compound & space group & system & functional & calculated electronic band gap [eV] & measured \\
\hline
spinel magnesium cobaltite & - & - & HSE06 & 4.17 & - \\
Bi$_{2}$Pb$_{2}$Se$_{5}$ & P-3m1 & - & HSE06 & 0.81 & - \\
magnesium scandium selenide spinel & - & - & DD-r2SCANH with spin-orbit coupling & 2.27 & optical gap 2.3 eV (a weak edge, below a stronger one near 2.8 eV, at 295 K, from a Tauc plot of absorption, on a powder) \\
Mg3ZnSe4 & P-43m & start: r²SCAN & GW (G0W0@r2SCAN) & 4.00 & - \\
O$_{2}$Sc$_{2}$Se & P-3m1 & - & HSE06 & 2.10 & - \\
Y2Pd4P3 & I-4m2 & - & r²SCAN & 0.00 & - \\
alpha-cadmium sulfate & Pmn2$_{1}$ & - & HSE06 & 5.15 & - \\
InO$_{3}$Ta & C2/m & - & HSE06 & 2.50 & - \\
cubic Sc2O3 & Ia-3 & - & DD-RSH-CAM & 7.24 & band gap 6.0 eV (approximate) \\
YAB (YAl3(BO3)4) & R32 & - & r2SCANh & 7.10 & optical gap 7.29 eV (vacuum-ultraviolet transmission cutoff) \\
CdMg$_{2}$O$_{4}$Zn & I-42m & - & B3LYP & 3.32 & - \\
silver thioarsenate (Ag$_{3}$AsS$_{4}$) & Pmn2$_{1}$ & - & DD-RSH-CAM with spin-orbit coupling & 2.04 & - \\